Compound & Space group & Case & Theory & Remark & Result & expt. \\
\hline
SrMoO4 & P21/c & Ta substituting for Mo, 1 in 4 & hybrid DFT (HSE06) & - & unit-cell edge length a 7.233 Å; lattice parameter b 7.418 Å; c 8.711 Å; average bond length at the dopant site (4 nearest neighbors) 1.883 Å; per-atom volume change ΔV/V$_{0}$ 2.577 % & - \\
pyrite-type zinc dioxide & - & - & DFT-PBEsol & - & unit-cell edge length a 4.869 Å & a = 4.871 Å (cubic, X-ray diffraction) \\
wolframite-type scandium orthotantalate & - & - & DFT-PBEsol & - & unit-cell edge length a 4.797 Å; lattice parameter b 5.670 Å; c 5.094 Å & - \\
Co$_{5}$Fe$_{7}$NiPd & P4mm & - & DFT-PBEsol & - & unit-cell edge length a 2.729 Å; c 21.27 Å & - \\
Ba$_{4}$BiOSb & I4mm & - & DFT (r2SCAN) & - & unit-cell edge length a 5.268 Å; c 18.86 Å; mass per unit volume 5.686 g/cm3; ⟨d$_{NN}$⟩ 3.035 Å; shortest nearest-neighbor distance 2.657 Å & - \\
Hg$_{4}$SSe$_{2}$Te & Pmm2 & - & DFT (r2SCAN) & - & unit-cell edge length a 4.391 Å; lattice parameter b 8.792 Å; c 6.210 Å & - \\
RhIrB2O6 & R-3 & Pt substituting for Ir, 1 in 4 & DFT (r2SCAN) & - & unit-cell edge length a 4.676 Å; c 14.58 Å; average bond length at the dopant site (6 nearest neighbors) 2.086 Å; per-atom volume change ΔV/V$_{0}$ 0.942 % & - \\
Au4InSi & P-1 & - & DFT-PBEsol & - & unit-cell edge length a 4.484 Å; lattice parameter b 6.622 Å; c 7.716 Å; mass per unit volume 13.90 g/cm3; ⟨d$_{NN}$⟩ 2.534 Å; shortest nearest-neighbor distance 2.434 Å & - \\
CdISbSe$_{2}$ & C2/m & - & DFT (r2SCAN) & - & unit-cell edge length a 13.75 Å; lattice parameter b 4.138 Å; c 10.45 Å & - \\
Ba$_{2}$LaO$_{6}$Ru & P$\bar{1}$ & - & DFT (r2SCAN) & not the ground state & unit-cell edge length a 6.026 Å; lattice parameter b 6.027 Å; c 6.061 Å & - \\
Fe$_{5}$TaTi$_{4}$ & P4/mmm & - & DFT-PBEsol & - & unit-cell edge length a 2.936 Å; c 14.73 Å; mass per unit volume 8.522 g/cm3; ⟨d$_{NN}$⟩ 2.540 Å; shortest nearest-neighbor distance 2.532 Å & - \\
AlB2-type zirconium boride & - & Zr-site Co, 1 out of 8 & DFT (r2SCAN) & - & unit-cell edge length a 3.136 Å; c 3.551 Å; average bond length at the dopant site (12 nearest neighbors) 2.515 Å; per-atom volume change ΔV/V$_{0}$ -2.001 % & - \\
discandium trisulfide (Sc$_{2}$S$_{3}$) & Fddd & Sc-site La (site 2 of 2), 6.25% La doping & hybrid DFT (HSE06) & - & unit-cell edge length a 7.547 Å; lattice parameter b 10.55 Å; c 22.16 Å; average bond length at the dopant site (6 nearest neighbors) 2.784 Å; per-atom volume change ΔV/V$_{0}$ 3.336 % & - \\
CaPdIn & P31m & - & DFT (r2SCAN) & - & unit-cell edge length a 7.572 Å; c 4.077 Å & - \\
Au$_{2}$GaTe$_{3}$ & Cc & Te-site I (site 3 of 3), 1 out of 18 & DFT (r2SCAN) & - & unit-cell edge length a 7.646 Å; lattice parameter b 13.34 Å; c 7.575 Å; average bond length at the dopant site (4 nearest neighbors) 3.079 Å; per-atom volume change ΔV/V$_{0}$ 1.319 % & - \\
Al$_{8}$HfSc$_{3}$ & Cm & - & DFT (r2SCAN) & - & unit-cell edge length a 9.208 Å; lattice parameter b 5.316 Å; c 9.213 Å & - \\
YScO3 & Pnma & Hf substituting for Y, 1 in 8 & hybrid DFT (HSE06) & - & unit-cell edge length a 5.708 Å; lattice parameter b 7.862 Å; c 5.397 Å; average bond length at the dopant site (6 nearest neighbors) 2.213 Å; per-atom volume change ΔV/V$_{0}$ -0.720 % & - \\
Ge$_{3}$Si$_{5}$Sn$_{4}$ & Pm & Sn-site Pb (next to 2 Si and 2 Sn), 1 out of 8 & DFT (r2SCAN) & - & unit-cell edge length a 7.255 Å; lattice parameter b 4.134 Å; c 10.22 Å; average bond length at the dopant site (4 nearest neighbors) 2.699 Å; per-atom volume change ΔV/V$_{0}$ 0.620 % & - \\
Ca$_{3}$OSi & Imma & Ca-site Cr (10-fold site), 16.7% Cr doping & DFT (r2SCAN) & - & unit-cell edge length a 6.441 Å; lattice parameter b 9.371 Å; c 6.441 Å; average bond length at the dopant site (2 nearest neighbors) 2.108 Å; per-atom volume change ΔV/V$_{0}$ -6.464 % & - \\
H6AsNO4 & I-42d & P substituting for N, 1 in 4 & DFT (r2SCAN) & - & unit-cell edge length a 7.770 Å; c 7.904 Å; average bond length at the dopant site (4 nearest neighbors) 1.407 Å; per-atom volume change ΔV/V$_{0}$ 6.403 % & - \\
Bi$_{3}$In$_{3}$Se$_{8}$ & R$\bar{3}$m & - & DFT (r2SCAN) & - & unit-cell edge length a 8.509 Å; c 20.44 Å & - \\
hexagonal gallium monophosphide & - & - & DFT (r2SCAN) & - & unit-cell edge length a 3.843 Å; c 6.333 Å & GaP (P63mc): a = 3.839, c = 6.34 Å (nanostructure, powder X-ray diffraction) \\
LuNaO$_{2}$ & R$\bar{3}$m & - & DFT (r2SCAN) & - & unit-cell edge length a 3.317 Å; c 16.44 Å; mass per unit volume 7.313 g/cm3; ⟨d$_{NN}$⟩ 2.299 Å; shortest nearest-neighbor distance 2.238 Å & a = 3.32, c = 16.52 Å (α-NaFeO2 type) \\
Ga$_{4}$P$_{3}$Sb & I$\bar{4}$2m & P-site Si (site 2 of 2), 1 out of 12 & DFT (r2SCAN) & - & unit-cell edge length a 5.602 Å; c 11.34 Å; average bond length at the dopant site (4 nearest neighbors) 2.398 Å; per-atom volume change ΔV/V$_{0}$ 0.443 % & - \\
Mo4Se3Te5 & Pm & - & r2SCAN+rVV10 & - & unit-cell edge length a 5.980 Å; lattice parameter b 3.453 Å; c 13.85 Å; β (conventional cell) 90.04 ° & - \\
AlNb$_{3}$V$_{8}$ & P3m1 & vanadium-site Ta (site 2 of 4), 1 out of 24 & DFT (r2SCAN) & - & unit-cell edge length a 5.026 Å; c 8.222 Å; average bond length at the dopant site (6 nearest neighbors) 2.596 Å; per-atom volume change ΔV/V$_{0}$ 0.988 % & - \\
3R-CuLaO$_{2}$ & - & Cu-site Be, 12.5% Be doping & DFT (r2SCAN) & - & unit-cell edge length a 3.879 Å; c 16.53 Å; average bond length at the dopant site (2 nearest neighbors) 1.455 Å; per-atom volume change ΔV/V$_{0}$ -0.805 % & - \\
rock-salt tantalum(IV) carbide & Fm$\bar{3}$m & Ta-site Al, 12.5% Al doping & DFT (r2SCAN) & - & unit-cell edge length a 4.439 Å; average bond length at the dopant site (6 nearest neighbors) 2.179 Å; per-atom volume change ΔV/V$_{0}$ -1.566 % & - \\
GeO$_{4}$Si & Cmmm & O-site As (next to 2 Ge and 1 Si), 1 out of 32 & hybrid DFT (HSE06) & - & unit-cell edge length a 6.209 Å; lattice parameter b 6.248 Å; c 2.776 Å; average bond length at the dopant site (3 nearest neighbors) 2.196 Å; per-atom volume change ΔV/V$_{0}$ 5.697 % & - \\
GeSe$_{10}$Sn$_{4}$ & P$\bar{3}$m1 & Sn-site Pb (site 2 of 2), 1 out of 12 & r2SCAN+D3(BJ) & - & unit-cell edge length a 3.790 Å; c 30.95 Å; average bond length at the dopant site (6 nearest neighbors) 2.784 Å; per-atom volume change ΔV/V$_{0}$ 0.295 % & - \\
Ba3NiO4 & R-3c & - & DFT (r2SCAN) & - & unit-cell edge length a 7.825 Å; c 16.68 Å & - \\
AgAu$_{7}$In$_{2}$Sn$_{2}$ & C2/m & Sn-site Bi, 1 out of 4 & DFT (r2SCAN) & - & unit-cell edge length a 5.643 Å; lattice parameter b 5.646 Å; c 17.29 Å; average bond length at the dopant site (5 nearest neighbors) 2.860 Å; per-atom volume change ΔV/V$_{0}$ 1.127 % & - \\